{"compound": "NbLaPb2O6", "space_group": "No. 25", "system": "uniaxially strained by -1% along [001]", "method": "DFT-PBEsol", "calculated E_gap [eV]": 1.77}
{"compound": "TiPbO3", "space_group": "No. 38", "system": "lattice parameters set to PbZrO3 values", "method": "DFT-PBE", "calculated E_gap [eV]": 2.55}
{"compound": "Al2GaP3", "space_group": "No. 8", "method": "PBE0@PBE", "calculated E_gap [eV]": 3.04}
{"compound": "Li2TaNbO6", "space_group": "R-3", "system": "-4.5% biaxial strain in the (0001) plane, other dimensions held", "method": "DFT-PBEsol", "calculated E_gap [eV]": 3.04}
{"compound": "Al3ScO6", "space_group": "No. 146", "method": "DFT-PBE", "calculated E_gap [eV]": 5.09}
{"compound": "Zn2MgPAs", "space_group": "No. 156", "method": "DFT-PBE", "calculated E_gap [eV]": 0.19}
{"compound": "ordered Hf0.5Ti0.5N", "space_group": "No. 123", "system": "uniaxially strained by +1.6% along [110]", "method": "DFT-PBEsol", "calculated E_gap [eV]": 0.00}
{"compound": "cubic perovskite NiKF3", "space_group": "No. 221", "system": "uniaxially strained by -1.2% along [110]", "experiment": "unstrained NiKF3 (cubic perovskite, Pm-3m): band gap 6.2 eV (approximate value)", "method": "DFT-PBE", "remark": "doubtful", "calculated E_gap [eV]": 1.29}
{"compound": "chalcopyrite GaAgS2", "system": "starting from the I-42d structure", "experiment": "band gap 2.64 eV (chalcopyrite, 298 K, direct)", "method": "HSE06@PBE", "calculated E_gap [eV]": 2.17}
{"compound": "CuSmBiO4", "space_group": "No. 107", "system": "uniaxially strained by +1.6% along [100]", "method": "DFT-PBE", "calculated E_gap [eV]": 0.00}
{"compound": "Co2OTe", "space_group": "No. 156", "system": "uniaxially strained by +1.2% along [11-20]", "method": "DFT-PBEsol", "calculated E_gap [eV]": 0.00}
{"compound": "ordered Ge2.5Si0.5N4", "space_group": "No. 82", "system": "(001) plane strained biaxially by +1.5%", "method": "HSE06@PBE", "calculated E_gap [eV]": 3.18}
{"compound": "Hg3Cd3S5Se", "space_group": "No. 156", "method": "DFT-PBEsol", "calculated E_gap [eV]": 0.00}
{"compound": "CdBr2", "system": "nanosheet, lattice parameters set to CdCl2 values", "method": "DFT-HSE06", "calculated E_gap [eV]": 4.63}
{"compound": "ordered CuIn0.5Al0.5O2", "space_group": "No. 12", "method": "DFT-PBEsol", "calculated E_gap [eV]": 1.00}
{"compound": "ordered Hf0.6Zr0.4N", "space_group": "No. 71", "system": "uniaxially strained by -3% along [010]", "method": "rev-vdW-DF2", "calculated E_gap [eV]": 0.00}
{"compound": "ordered W0.5Mo0.5O3", "space_group": "No. 99", "system": "(001) plane strained biaxially by +2%", "method": "HSE06@PBE", "calculated E_gap [eV]": 1.76}
{"compound": "BC2P", "space_group": "No. 17", "system": "uniaxially strained by -1.2% along [100]", "method": "DFT-PBE", "calculated E_gap [eV]": 0.88}
{"compound": "WMoS3Se", "system": "sheet, +0.8% uniaxial strain in its plane, at right angles to a shortest lattice vector", "method": "GFN1-xTB (tight binding)", "calculated E_gap [eV]": 1.64}
{"compound": "cubic CoSe2", "space_group": "Pa-3", "experiment": "band gap 0 eV (pyrite, a metal, no gap)", "method": "HSE03", "calculated E_gap [eV]": 0.00}
{"compound": "zinc-blende SiGe", "space_group": "F-43m", "experiment": "Si0.5Ge0.5 (alloy, amorphous): optical gap 1.45 eV (film, hydrogenated a-Si,Ge:H, about 50 at.% Ge, glow discharge, Tauc plot)", "method": "GW (G₀W₀@PBEsol)", "calculated E_gap [eV]": 0.97}
{"compound": "PdSe2", "space_group": "No. 205", "system": "(110) plane strained biaxially by -0.75%", "experiment": "unstrained PdSe2 (layered pentagonal, Pbca): band gap 0.5 eV (optical transmission and reflection)", "method": "TPSS", "calculated E_gap [eV]": 0.00}
{"compound": "ordered Sn0.5Ge0.5O2", "space_group": "No. 65", "system": "uniaxially strained by +4.5% along [100]", "method": "PW91", "calculated E_gap [eV]": 0.74}
{"compound": "HfSnS2Se2", "space_group": "P3m1", "system": "-3% biaxial strain in the (0001) plane", "method": "GW (G₀W₀@PBE)", "calculated E_gap [eV]": 0.94}